DFT (PBEsol) predicts that BaZnCO3F2 (space group P63/m) has a static dielectric constant of 12.6. DFT (PBEsol) predicts that monoclinic BeZnCd4S6 (space group Cm, monoclinic) has a static dielectric constant of 9.4. DFT (PBEsol) predicts that corundum-type Ga2O3 (-1.2% biaxial strain in the (10-10) plane) has a static dielectric constant of 14.5. Experimentally, Ga2O3 (alpha, corundum, R-3c) has a static permittivity of 18.01 (film, along c, 300 K, infrared ellipsometry with LST relation). r2SCAN meta-GGA gives monoclinic PbGe2Te3 (space group Cm, monoclinic) (+2% biaxial strain in the (001) plane) (remark: doubtful) a static dielectric constant of 42.3.